First-principles data

InTe (space group R-3m, #166) ((0001) in-plane biaxial strain of -2.4%, no out-of-plane cell relaxation) was studied in PBE0, where its theoretical minimum direct band gap equals 1.888 eV. Measurements on unstrained InTe (tetragonal TlSe-type, I4/mcm) find a band gap of 0.4 eV (77 K, scanning tunnelling spectroscopy).
Within PBEsol, TaAu<sub>2</sub> (space group P6<sub>3</sub>/mmc, #194) is found to have an enthalpy of formation of 0.1 eV per atom.
Within PBEsol, SnCd<sub>4</sub>S<sub>2</sub>Te<sub>3</sub> (space group R3m, #160) is found to have a volume per atom of 31 Å^3/atom.
Within MACE-MPA-0 (machine-learned potential), Pt4NiAu (space group P4/mmm) is found to have an elastic stiffness coefficient c<sub>44</sub> of 63.48 GPa, an isotropic Poisson ratio (VRH) of 0.379, a polycrystalline P-wave velocity of 3.973 km/s, a polycrystalline transverse sound velocity of 1.754 km/s and a Debye temperature Θ<sub>D</sub> from the average sound velocity of 237.4 K.
Heusler MgNi<sub>2</sub>Sb was studied in r2SCAN, where its a-axis lattice constant equals 6.111 Å, its density ρ equals 7.669 g/cm^3 and its average nearest-neighbor distance equals 2.646 Å. Measurements on it find a = 6.05 Å (L2_1).
fluorite-type AuIn<sub>2</sub> (under uniaxial strain of +0.75% in the [110] direction) was studied in HSE06 (remark: without LO-TO splitting), where its highest phonon wavenumber at q = 0 (without LO–TO splitting) equals 118 1/cm.
YWO<sub>4</sub> (space group Cmmm, #65) ((001) plane strained biaxially by -3%) was studied in r2SCAN, where its maximum first-shell bond length around oxygen equals 2.317 Å and its out-of-plane strain ε<sub>⊥</sub> for the (001) orientation equals 2.246 %.
Within B3LYP+SOC, Pb<sub>5</sub>S<sub>2</sub>Se<sub>2</sub>Te (space group R3m, #160) is found to have a theoretical minimum direct band gap of 0.489 eV.
Within r²SCAN+D3(BJ), Zr<sub>2</sub>S<sub>2</sub>SeTe (space group P3m1, #156) ((0001) plane strained biaxially by +1.5%) is found to have a frequency of the lowest Γ-point optical mode (negative values denote imaginary frequencies) of 25.69 1/cm.
Within HSE06+D3(BJ), In<sub>3</sub>GaSe<sub>2</sub>S<sub>2</sub> (space group R3m, #160) is found to have a theoretical band gap of 1.5 eV.
Ca<sub>3</sub>SeC<sub>3</sub> (space group P-6m2, #187) (uniaxial strain ∥ [0001]: -2.25%, transverse dimensions constant) was studied in SG4 (remark: without LO-TO splitting), where its highest phonon wavenumber at q = 0 (without LO–TO splitting) equals 1738 1/cm.
TiNb<sub>2</sub>Mo<sub>3</sub> (space group Cmm2, #35) ((100) plane strained biaxially by +2.4%) was studied in r2SCAN, where its maximum first-shell bond length around molybdenum equals 3.286 Å and its out-of-plane strain ε<sub>⊥</sub> for the (100) orientation equals -1.874 %.
SrAl<sub>4</sub>O<sub>7</sub> (space group C2/c, #15) ((001) in-plane biaxial strain of +2%, no out-of-plane cell relaxation) was studied in PBEsol+D3(BJ), where its theoretical band gap equals 3.5 eV. Experimentally, SrAl4O7 (C2/c) has an optical gap of 5.11 eV (powder, doped with 15% Dy3+, combustion synthesis, UV absorption).
Within HSE06, AlSb (uniaxial strain ∥ [110]: +2%, transverse dimensions constant) is found to have a theoretical band gap of 1.7 eV. Measurements on unstrained AlSb (F-43m) find a band gap of 1.63 eV (300 K, bulk).
Ta<sub>5</sub>Cr (space group P4/mmm, #123) was studied in HSE06, where its density of electronic states g(E) within roughly 0.2 eV on either side of the Fermi level equals 0.991 states/eV per atom.
Within HSE06, Sc<sub>2</sub>SeP (space group P6<sub>3</sub>/mmc, #194) (remark: without LO-TO splitting) is found to have a highest phonon wavenumber at q = 0 (without LO–TO splitting) of 373 1/cm.